Simulation summary

Compound  Space group  Case  Functional  Remark  Result  experimental value
NiGe(BO3)2  R-3  -  r2SCAN+U  -  atomic volume 8.6 Å3/atom  -
InF₃  R-3c  (01-12)-oriented surface  r2SCAN  may be polar  surface energy σ 1.58 J/m2  -
C₂ONSF  Pca2₁  (3 0 2)-oriented surface  r2SCAN+D4  -  surface energy σ 0.13 J/m2  -
Mn₂VO₃(PO₄)  Cm  -  r2SCAN+U  -  magnetic moment 0.91 μB per atom  -
Au₂TiAl  Fm-3m  -  OFR2  -  E_f -0.45 eV per atom  -
SrMgF4  C2/c  -  r2SCAN  -  K_0 76 GPa  -
BaSr₂(PO₄)₂  R-3m  -  HSE06  -  atomic volume 13.4 Å3/atom  -
TlGaSe2  I4/mcm  -  HSE06  -  computed E_gap 1.03 eV  TlGaSe2 (C2/c): band gap = 1.93 eV
Mn₆FeZnN₂  P4/mmm  -  r2SCAN with spin-orbit coupling in second variation  -  orbital magnetic moment of the most magnetic atom (r2SCAN) 0.003 Bohr magnetons  -
tephroite (Mn₂SiO₄)  -  -  r2SCAN+U  -  ρ_calc 4.12 g/cm^3; energy relative to competing phases -30 meV atom⁻¹  density = 4.05 g/cm³
GaV₃O₉  Cc  -  r2SCAN+U+rVV10  -  E_f -2.23 eV per atom  -
B20 RuSi  -  -  HSE06  -  computed E_gap 0.74 eV  band gap = 0.31 eV (activated resistivity)
V₃Te₂  I4/mmm  -  r2SCAN+rVV10  -  E_f -0.26 eV per atom  -
LaTi2Rh2  I4/mmm  (105) surface  r2SCAN  -  work function Φ 3.16 eV  -
As₄S  Pmma  -  HSE06  -  computed E_gap 0.85 eV  -
La2Mn3IrSi4  P-4m2  (104) surface  r2SCAN  -  surface energy σ 1.35 J/m2  -
ScGeTe4  C2/m  (001) surface  r2SCAN  -  surface energy σ 0.06 J/m2  -
Mg₂SiO₄  Fd-3m  -  AFQMC on the volume (with the RPA's size correction)  -  B_0 (AFQMC) 200 GPa; V_0 (AFQMC) 9.38 Å3/atom; AFQMC volume correction 0.2 %  bulk modulus = 166 GPa (ringwoodite, adiabatic, hydrous with 2.30 wt% H2O, Brillouin), volume = 9.36 Å³/atom (diffraction)
Sr₆Cu₃N₅  P4₂mc  -  HSE06  -  computed E_gap 1.48 eV  -
MgB₉N  R-3m  -  diffusion Monte Carlo on cohesion (with LDA's fixed nodes, against r2SCAN)  -  diffusion Monte Carlo correction to the cohesive energy -0.18 eV per atom  -
POBr2F  P21/c  (11-1) surface  r2SCAN+rVV10  perhaps lowered by a distortion  surface energy σ 0.11 J/m2  -
CaV₂O₆  C2/m  -  r2SCAN  -  K_0 34 GPa  bulk modulus = 49.1 GPa (powder, high-pressure synchrotron X-ray diffraction)
Li2BaTe2  I4/mmm  (116) surface  r2SCAN  -  surface energy σ 0.40 J/m2  -
Ti₄MoC₅  I4/m  -  r2SCAN  -  ρ_calc 5.71 g/cm^3; E_coh 7.07 eV per atom; D(E_F) 0.28 per eV per atom  -